First-principles data

Calculations on Fe2CoNi (R3m) with EAM (force field) (remark: without LO-TO splitting) yield a top zone-centre optical mode of 293 cm-1. Calculations on Al4As3Sb (R3m) (-1% biaxial strain in the (0001) plane) with PBE (remark: without LO-TO splitting) yield a top zone-centre optical mode of 370 cm-1. With PBEsol, we obtain for Au3Zn (Pm-3m, cubic) (in the Au3Cd lattice) (remark: without LO-TO splitting) a top zone-centre optical mode of 120 cm-1. Calculations on ordered Cs0.5Li1.5O (P-3m1, trigonal) with PET-MAD-S 1.6 (machine-learned potential) (remark: without LO-TO splitting) yield a top zone-centre optical mode of 866 cm-1. Calculations on InAl5Sb6 (P3m1) with PBEsol (remark: without LO-TO splitting) yield a top zone-centre optical mode of 324 cm-1. Calculations on NbGe2 (I4/mmm) (started as MoSi2 type) with PET-OMAD-S (machine-learned potential) (remark: without LO-TO splitting) yield a top zone-centre optical mode of 205 cm-1. Calculations on 3R-MoS2 (R3m) (-1% biaxial strain in the (0001) plane) with PBE+D3(BJ) (remark: without LO-TO splitting) yield a top zone-centre optical mode of 467 cm-1. Experimentally, unstrained MoS2 (P63/mmc) has a highest zone-centre phonon of 470 cm⁻¹ (300 K, infrared reflectivity). With PBE, we obtain for MoAg (Cmmm, orthorhombic) ((100) in-plane biaxial strain of +2%, no out-of-plane cell relaxation) (remark: without LO-TO splitting) a top zone-centre optical mode of 178 cm-1. Calculations on rocksalt VC (Fm-3m, cubic) with PBEsol (remark: without LO-TO splitting) yield a top zone-centre optical mode of 569 cm-1. With MACE-MPA-0 (machine-learned potential), we obtain for LuIn3O6 (Cm, monoclinic) (remark: without LO-TO splitting) a top zone-centre optical mode of 602 cm-1. With r2SCAN, we obtain for PtCoAl4 (P4/mmm, tetragonal) (remark: without LO-TO splitting) a top zone-centre optical mode of 417 cm-1. Calculations on ordered ZnSe0.5Te0.5 (R3m, rhombohedral) (-2% strain applied along the [0001] axis) with Stillinger-Weber (force field) (remark: without LO-TO splitting) yield a top zone-centre optical mode of 316 cm-1. Calculations on W2MoSi6 (C222, orthorhombic) ((100) plane strained biaxially by +1.2%) with PBEsol (remark: without LO-TO splitting) yield a top zone-centre optical mode of 407 cm-1. Calculations on ordered Al0.5Ga0.5 (P4/mmm, tetragonal) (P = 4 GPa) with LDA (remark: without LO-TO splitting) yield a top zone-centre optical mode of 261 cm-1. With PET-MAD-S 1.6 (machine-learned potential), we obtain for Rb4SnS4 (P-43m) (remark: without LO-TO splitting) a top zone-centre optical mode of 325 cm-1. With PET-MAD-S 1.6+D3(BJ) (machine-learned potential), we obtain for PtO (P42/mmc) (remark: without LO-TO splitting) a top zone-centre optical mode of 691 cm-1. Experimentally, it has a highest zone-centre phonon of 657 cm⁻¹ (B1g, highest of Raman-active modes only, Raman scattering). With LAK, we obtain for SbTe (Fm-3m, cubic) (remark: without LO-TO splitting) a top zone-centre optical mode of 105 cm-1. Calculations on Hf3Ge3Si6N16 (P1) with PET-OMat-S+D3(BJ) (machine-learned potential) (remark: without LO-TO splitting) yield a top zone-centre optical mode of 995 cm-1. With PET-OMAD-S (machine-learned potential), we obtain for VB (Fm-3m, cubic) (remark: without LO-TO splitting) a top zone-centre optical mode of 640 cm-1. With PET-OMAD-S (machine-learned potential), we obtain for Cd2PI (P3m1, trigonal) (remark: without LO-TO splitting) a top zone-centre optical mode of 317 cm-1. Calculations on WMoO6 (P4mm) (+0.75% biaxial strain in the (001) plane) with PBE (remark: without LO-TO splitting) yield a top zone-centre optical mode of 960 cm-1. With PBE, we obtain for Hf2PtNiGe2 (P-4m2, tetragonal) ((001) plane strained biaxially by +1%) (remark: without LO-TO splitting) a top zone-centre optical mode of 226 cm-1. Calculations on VSe2 (P-3m1) with PBE+D3(BJ) (remark: not the ground state; without LO-TO splitting) yield a top zone-centre optical mode of 349 cm-1. With MACE-MPA-0 (machine-learned potential), we obtain for In5BN6 (Pmm2) (remark: without LO-TO splitting) a top zone-centre optical mode of 936 cm-1. Calculations on PtNi3GeSi3 (Pm, monoclinic) with PBE (remark: without LO-TO splitting) yield a top zone-centre optical mode of 388 cm-1. Calculations on GeTi2O6 (C222, orthorhombic) with MACE-MPA-0 (machine-learned potential) (remark: without LO-TO splitting) yield a top zone-centre optical mode of 925 cm-1. With optB88-vdW, we obtain for ordered Si0.5Ge0.5 (P3m1, trigonal) ((0001) plane strained biaxially by +1.6%) (remark: without LO-TO splitting) a top zone-centre optical mode of 460 cm-1. As measured, Si0.5Ge0.5 (diamond-type random alloy, Fd-3m) has a highest zone-centre phonon of 490 cm⁻¹ (film, 300 K, Raman scattering). Calculations on Cs2LiLuCl6 (Fm-3m, cubic) with PBE (remark: without LO-TO splitting) yield a top zone-centre optical mode of 269 cm-1. Calculations on Ag2PbHfO4 (P-3m1, trigonal) with MACE-MPA-0 (machine-learned potential) (remark: without LO-TO splitting) yield a top zone-centre optical mode of 501 cm-1. With rev-vdW-DF2, we obtain for GaSe (C2/m, monoclinic) (remark: without LO-TO splitting) a top zone-centre optical mode of 290 cm-1. Experiment gives GaSe (ε, P-6m2) a highest zone-centre phonon of 308 cm⁻¹ (298 K, A1' mode, Raman). With PBE, we obtain for NbMo (Pm-3m) (remark: without LO-TO splitting) a top zone-centre optical mode of 248 cm-1. Calculations on ordered Ga0.25In0.75As0.5Sb0.5 (P3m1, trigonal) with SevenNet-0 (machine-learned potential) (remark: without LO-TO splitting) yield a top zone-centre optical mode of 192 cm-1.